Computed values

| Crystal | Symmetry | System | Functional | Remark | Calculated E_g [eV] | experiment |
|---|---|---|---|---|---|---|
| BiSbS3 | - | sheet | HSE06@PBE | - | 1.2 | - |
| MgCd₂Hg₃O₆ | Cm, no. 8 | - | r2SCAN meta-GGA | - | 0.0 | - |
| Al₂AsP | P3m1, no. 156 | (11-20) face, 7.8-Å-thick slab | HSE06@PBE | - | 2.4 | - |
| TiRu2Al | P4/mmm | (110) surface, 8.5 Å film | r2SCAN meta-GGA | - | 0.0 | - |
| CaPbTi₂O₆ | P4/mmm, no. 123 | - | B3LYP | - | 3.7 | - |
| GaBAl₂As₂Sb₂ | Cm, no. 8 | - | r2SCAN meta-GGA | - | 0.5 | - |
| SnGeSi₈C₁₀ | Pm, no. 6 | - | PBE0 | - | 2.8 | - |
| MgGeN2 | P3m1 | (11-20) surface, 9.6 Å film | DFT (PBE) | - | 0.8 | MgGeN2 (Pna21): band gap 4.28 eV (film, optical transmittance) |
| KO3Br | R3m | - | SCAN | - | 4.2 | - |
| ScCd₃ | - | (0001)-oriented film, thickness ≈ 7 Å, Hg substituted for the outermost Cd | DFT (PBEsol) | - | 0.0 | - |
| C | Fd-3m | (110) surface, 20.1 Å film, hydrogen-capped | DFT (PBEsol) | - | 2.0 | bulk C (diamond, Fd-3m): band gap 5.45 eV (298 K) |
| Ba3Zn3As2TeO14 | P321 | - | HSE06@PBE | - | 4.2 | - |
| high quartz (SiO₂) | - | - | r2SCAN meta-GGA | - | 6.1 | SiO2 (phase not stated): band gap 9.0 eV (indirect) |
| LiCa₂Mg | Fm-3m, no. 225 | (110) face, 8.4-Å-thick slab | DFT (PBE) | - | 0.0 | - |
| zincblende ZnSe | F-43m, no. 216 | (110) face, 10.0-Å-thick slab | DFT (PBEsol) | - | 1.8 | bulk ZnSe (zincblende, F-43m): band gap 2.67 eV |
| Mg₃Sn | - | (0001)-oriented film, around 10 Å in thickness | DFT-LDA | - | 0.0 | - |
| LaBi₂ | Cmce, no. 64 | (110) face, 9.2-Å-thick slab | r2SCAN meta-GGA | - | 0.0 | - |
| HfGeSi₂O₈ | I-4m2, no. 119 | - | DFT-LDA | - | 1.4 | - |
| In₆Te₃Se₂S | Cm, no. 8 | isolated sheet, 1L | PBE+D3(BJ) | - | 1.0 | - |
| Cu2BrCl | P-4m2 | - | HSEsol | - | 2.2 | - |
| Hf₂CoCuGe₂ | R3m, no. 160 | (11-20) face, 8.2-Å-thick slab | HSE06 hybrid DFT | doubtful: the step to a band edge, which was taken from another method's bands, may not hold here | 0.3 | - |
| ZnTe | F-43m | (110) surface, 17.3 Å film | PBE0@PBE | - | 3.2 | bulk ZnTe (F-43m): band gap 2.26 eV (bulk) |
| In₄AlPAs₄ | Cm, no. 8 | - | rSCAN | - | 0.3 | - |
| Co₃Si | P6₃/mmc, no. 194 | (0001) face, 5.9-Å-thick slab | DFT (PBE) | - | 0.0 | bulk Co3Si (phase not stated): band gap 0 eV (metallic, no gap) |
| ZnScGaO₄ | Imma, no. 74 | - | r²SCAN+D3(BJ) | - | 3.4 | - |
| TiZrO4 | I-4m2 | - | PBE+U | - | 2.5 | TiZrO4 (alloy, Pbcn): band gap 3.65 eV (diffuse reflectance at room temperature) |
| GeC₇ | Amm2, no. 38 | - | GLLB-SC | - | 1.6 | - |
| vacancy-ordered double perovskite K₂PtBr₆ | Fm-3m, no. 225 | (111) face, 12.2-Å-thick slab | PW91 | - | 1.3 | - |
| half-Heusler LiCdAs | F-43m, no. 216 | - | DFT (PBEsol) | - | 0.0 | - |
| zincblende BAs | - | (110) face, 15.3-Å-thick slab | HSE06@PBE | - | 1.1 | BAs (cubic, F-43m): band gap 2.1 eV (single crystal, (110) face, approximate, interior of cleaved surface, p-type, possible tip-induced band bending, scanning tunnelling spectroscopy) |
| PbGe₂C | P-6m2, no. 187 | - | DFT (PBE) | - | 0.0 | - |
| RuPtPd4Bi6 | R-3 | - | rev-vdW-DF2 | - | 0.0 | - |